HfO2, (001) film, about 10 Å thick, with S for the outermost O; HSE06@PBE; calculated band gap 4.0 eV
Nb2Br5Cl3 in Cm; DFT (PBE); calculated band gap 0.8 eV
NiPd in R-3m, (11-20) surface, 3.9 Å film; DFT (LDA); calculated band gap 0.0 eV
face-centered cubic titanium, (001) surface plane, 6.1 Å thick film; revPBE; calculated band gap 0.0 eV; vs lab value: bulk Ti (P63/mmc): band gap 0 eV (a metal, no gap)
chromium thiobromide, nanosheet; HSE03; calculated band gap 1.6 eV
ScInN2 in P4/mmm, (110) surface, 11.4 Å film; DFT (PBEsol) (remark: doubtful: the gap is so narrow that the bands may be crossed or inverted); calculated band gap 0.1 eV
TiSn2S3Se3 in R3; hybrid DFT (HSE06); calculated band gap 0.8 eV
indium monobismuthide, (100) surface slab, approximately 7 Å thick, with As on the outermost Bi sites; DFT (PBE); calculated band gap 0.0 eV
RbLi₂I₃ in Immm, orthorhombic; DFT (PBEsol); calculated band gap 3.4 eV
Cd2AsCl in P3m1, (11-20) surface, 6.6 Å film; DFT (r2SCAN); calculated band gap 1.3 eV
orthorhombic FeNi<sub>3</sub>B<sub>2</sub> in Fmm2; DFT (PBE); calculated band gap 0.0 eV
2H-zinc monoselenide; HSE06@PBE; calculated band gap 2.4 eV; vs lab value: band gap 2.8 eV (wurtzite, 0 K, direct)
Zr<sub>3</sub>Se<sub>4</sub>S<sub>2</sub>, nanosheet; DFT (PBE); calculated band gap 0.6 eV
monoclinic Pb<sub>3</sub>SnO<sub>4</sub> in Pm; DFT (LDA); calculated band gap 1.5 eV
monoclinic InGa<sub>3</sub>P<sub>4</sub> in Cm, (010) surface plane, 3.9 Å thick film; DFT (PBEsol); calculated band gap 1.8 eV
triclinic Zn<sub>3</sub>Cd<sub>2</sub>HgS<sub>6</sub> in P1; HSE06@PBE; calculated band gap 2.2 eV
trigonal Al<sub>3</sub>BiAsSb in P3m1, (11-20) surface plane, 4.3 Å thick film; hybrid DFT (HSE06); calculated band gap 2.2 eV
tetragonal Sc<sub>3</sub>Y<sub>2</sub>N<sub>5</sub> in I4/mmm; r²SCAN+D3(BJ)-ATM; calculated band gap 0.4 eV
tetragonal cadmium diphosphide in I4<sub>1</sub>22; DFT (PBEsol); calculated band gap 0.7 eV; vs lab value: CdP2 (phase not stated): band gap 2.02 eV
ilmenite lithium metaniobate, (0001) surface plane, 14.2 Å thick film; DFT (LDA); calculated band gap 3.9 eV; vs lab value: bulk LiNbO3 (ferroelectric, R3c): optical gap 3.78 eV (direct, optical absorption)
orthorhombic TiNbSi<sub>4</sub> in F222; rev-vdW-DF2; calculated band gap 0.0 eV
ε-molybdic oxide, nanosheet, N = 3 layers; vdW-DF-C09; calculated band gap 1.8 eV; vs lab value: bulk MoO3 (Pnma): band gap 2.9 eV (crystalline)
β-trisilicon tetranitride, (0001) surface plane, 5.8 Å thick film; DFT (r2SCAN); calculated band gap 2.8 eV; vs lab value: bulk Si3N4 (amorphous): band gap 5.0 eV (stoichiometric)
Ir2PdNiSi4 in Pm; DFT (LDA); calculated band gap 0.0 eV